- Hf2CN (R-3m), Zr substituting for Hf (next to 3 C and 3 N), under -0.5% of biaxial strain in the (0001) plane ({111} on the underlying cubic axes), 1 in 16: PBE density of states within about 0.4 eV of the Fermi energy 0.238 states/eV per atom
- MgZn2O3 (#71): PBE formation energy -1.85 eV per atom
- TiNb (#221): PBEsol (remark: doubtful: it includes the strain energy of another functional's geometry) mixing enthalpy (reference states: Nb and Ti, both in space group Im-3m) 20.36 meV/atom
- RuFeS4 (#10), (010) biaxial strain ε∥ = +1.5%, ordered-cell indexing: HSE06 calculated maximum gap around the Fermi energy 1.832 eV, calculated energy separation between the highest filled and lowest empty states 1.832 eV
- ordered BiBr0.5I2.5 (#8), two-dimensional structure, 4L: PBE+D3(BJ) calculated min. direct gap 2.186 eV
- InGaN2 (P3m1), neutral N-on-Ga antisite, 36-atom cell: HSE06@PBE calculated maximum gap around the Fermi energy 1.087 eV, calculated energy separation between the highest filled and lowest empty states 1.087 eV [expt.: In0.5Ga0.5N (alloy, wurtzite, P63mc): band gap 1.75 eV (film, 295 K, optical absorption)]
- Mo3Ag2(100) (#12), 20.4-Å-thick slab: rev-vdW-DF2 work function φ 4.42 eV
- HgZn4S5 (R3m), (11-20) surface, 3.8 Å film: PBEsol mean NN distance 2.264 angstrom, film thickness (nucleus to nucleus) 2.690 angstrom, minimum nearest-neighbour distance 2.238 angstrom
- CdO (F-43m), (110) surface, 10.8 Å film: r2SCAN mean NN distance 2.159 angstrom, film thickness (nucleus to nucleus) 9.036 angstrom, minimum nearest-neighbour distance 2.089 angstrom
- ordered BaZr0.5Ti0.5O3 (#99): r2SCAN average volume per atom 14.0 Å³ per atom
- InSb, thin (110)-oriented layer, ~9 Å thick: PBE unit cell dimension a 4.693 angstrom, b-axis length 6.637 angstrom, mean NN distance 2.857 angstrom, height difference Δz between the highest and lowest atoms 7.656 angstrom
- ordered Hf0.5Ti0.5Ge0.5Si1.5(100) (#5), 4.3-Å-thick slab: LDA mean NN distance 2.480 angstrom, film thickness (nucleus to nucleus) 2.388 angstrom, minimum nearest-neighbour distance 2.405 angstrom
- ordered In0.2Al0.8P (#160): PBEsol average volume per atom 21.4 Å³ per atom
- Ta2O5(010) (#65), 19.7-Å-thick slab: HSE06@PBE calculated min. direct gap 3.761 eV [expt.: bulk Ta2O5 (Amm2): band gap 4.0 eV (powder, diffuse reflectance)]
- Hf2Te2H3F (Fmmm): PBEsol crystal density 6.161 g/cm3, mean NN distance 2.160 angstrom, unit cell dimension a 7.836 angstrom, b-axis length 8.057 angstrom, c-axis lattice parameter 10.83 angstrom, average distance from H to its 2 nearest neighbors 1.968 angstrom
- FeNi2 (#139): PBEsol unit cell dimension a 2.471 angstrom, c-axis lattice parameter 10.44 angstrom